DFT results

In the lab, TiC (Fm-3m) shows a volume of 10.13 Å³/atom (diffraction). AM05 predicts that rock-salt TiC (Fm-3m, cubic) has an atomic volume of 9.9 A^3/atom.

PET-OMAD-S (machine-learned potential) predicts that BPS4 (I-4, tetragonal) (remark: without LO-TO splitting) has a highest-frequency Γ mode without LO–TO splitting of 678 cm^-1.

AM05 predicts that AgCuIn3 (P3m1) has a N(E) within ~0.2 eV of EF of 0.359 states/eV per atom.

AM05 predicts that β1-Cu3Al (Fm-3m) (+0.8% biaxial strain in the (001) plane) has an atomic volume of 12.0 A^3/atom.

Experimentally, Pt3Sn (Pm-3m) has a formation enthalpy of -200.8 kJ/mol (298 K, direct calorimetry). PET-OMat-S (machine-learned potential) gives L12 Pt3Sn (Pm-3m, cubic) a formation energy from the elements of -0.38 eV atom⁻¹.

HSE06@PBE predicts that InAl3As4 (P-43m, cubic) has a calculated electronic band gap of 2.08 eV.

PBE0@PBE predicts that Al2PSb (P-4m2, tetragonal) has a calculated minimum vertical band gap of 1.874 eV.

rSCAN gives LiAg (Pm-3m) (on the lattice of ScAg) (remark: doubtful) a ⟨vF⟩ of 9.514 10⁵ m/s.

GLLB-SC predicts that AlN (+1% biaxial strain in the (10-10) plane) has a hole eff. mass (directional harmonic avg.) of 0.734 m₀.

In the lab, unstrained ZnTe (zinc blende, F-43m) shows a highest zone-centre phonon of 177 cm⁻¹ (single crystal, 300 K, off-resonance Raman). Stillinger-Weber (force field) predicts that ZnTe (+1.6% biaxial strain in the (001) plane, other dimensions held) (remark: without LO-TO splitting) has a highest-frequency Γ mode without LO–TO splitting of 272 cm^-1.

PET-OMAD-S (machine-learned potential) gives In2NP (P-4m2) a second-order elastic constant C44 of 41.00 GPa, a νH of 0.311, a theoretical Vickers hardness (Hv, empirical model) of 5.927 GPa, a vL (polycrystal) of 5.019 km/s, a transverse wave speed cT in a polycrystalline solid of 2.626 km/s and a Debye temperature derived from elastic moduli of 322.1 K.

PET-MAD-S 1.6 (machine-learned potential) gives Ta2GeSi3 (P4mm, tetragonal) a second-order elastic constant C44 of 176.9 GPa, a νH of 0.170, a vL (polycrystal) of 5.769 km/s, a transverse wave speed cT in a polycrystalline solid of 3.637 km/s and a Debye temperature derived from elastic moduli of 486.4 K.

Experimentally, KTaO3 (Pm-3m) at ambient pressure has a band gap of 3.5 eV (powder, diffuse reflectance). HSE06@PBE gives KTaO3 (Pm-3m) (at 20 GPa) a calculated electronic band gap of 4.09 eV.

r2SCAN predicts that NbWMoNi (F-43m, cubic) has an atomic volume of 15.1 A^3/atom.

PBEsol predicts that zinc-blende AlP (+2.4% uniaxial strain along [001]) has a hole eff. mass (directional harmonic avg.) of 0.339 m₀, a VRH shear modulus G of 45.77 GPa, a modulus of elasticity (Hill average) of 116.2 GPa, an energy difference ΔE with respect to the unstrained lattice of 3.140 meV/atom and a tension-positive uniaxial stress of 2.119 GPa.

PET-OMAD-S (machine-learned potential) gives Ga2PSb (P3m1, trigonal) a bulk modulus K of 61 GPa.

r2SCAN gives AgCuPt (F-43m, cubic) a bulk modulus K of 136 GPa.

In experiments on OsO2 (P42/mnm) at ambient pressure, the highest zone-centre phonon is 725 cm⁻¹ (single crystal, 295 K, Raman). PBE gives OsO2 (P42/mnm) (at 2.5 GPa) (remark: without LO-TO splitting) a highest-frequency Γ mode without LO–TO splitting of 704 cm^-1.

PBEsol+D3(BJ) predicts that K8Te3Se (Pm-3m) has a bulk modulus K of 21 GPa.

PBEsol predicts that Ni3Se2 (R32) (on the lattice of Ni3S2) has a N(E) within ~0.2 eV of EF of 0.336 states/eV per atom.

As measured, BN (h-BN, P63/mmc) has a band gap of 6.1 eV. GW (G0W0 from PBE) predicts that w-BN has a calculated electronic band gap of 6.72 eV.

PBE gives marcasite-type OsP2 (Pnnm, orthorhombic) an average electron effective mass of 0.82 m₀.

PBEsol predicts that La2Te2S (P-3m1, trigonal) has a formation energy from the elements of -1.56 eV atom⁻¹.

PET-MAD-S 1.6 (machine-learned potential) predicts that AlB2N2P (I-4m2, tetragonal) (remark: without LO-TO splitting) has a highest-frequency Γ mode without LO–TO splitting of 947 cm^-1.

PBEsol gives In2S3 (R-3c) an average electron effective mass of 0.07 m₀.

PBEsol predicts that AlBN2 (P-4m2) (+1.5% biaxial strain in the (001) plane) has an atomic volume of 8.2 A^3/atom.

PBEsol gives GaAl3N4 (P-4m2, tetragonal) (+3% uniaxial strain along [001]) a VRH shear modulus G of 113.8 GPa, a modulus of elasticity (Hill average) of 284.8 GPa, a second-order elastic constant C11 of 392.9 GPa, a second-order elastic constant C12 of 35.57 GPa and a second-order elastic constant C13 of 139.4 GPa.

PET-OMat-S (machine-learned potential) gives TiC2 (P6/mmm) (on the lattice of TiB2) (remark: without LO-TO splitting) a highest-frequency Γ mode without LO–TO splitting of 459 cm^-1.

As measured, CaF2 (Fm-3m) has a highest zone-centre phonon of 323 cm⁻¹ (fluorite, single crystal, 300 K, Raman spectroscopy). PBEsol predicts that CaF2 (Fm-3m) (remark: without LO-TO splitting) has a highest-frequency Γ mode without LO–TO splitting of 319 cm^-1.

LDA gives MgCdSe2 (R3m, rhombohedral) a calculated minimum vertical band gap of 1.347 eV.

In the lab, Hf (P63/mmc) shows a volume of 22.35 Å³/atom (diffraction). r2SCAN gives hcp Hf an atomic volume of 22.4 A^3/atom.

PBEsol gives K4HCl3 (Pm-3m, cubic) a calculated electronic band gap of 3.77 eV.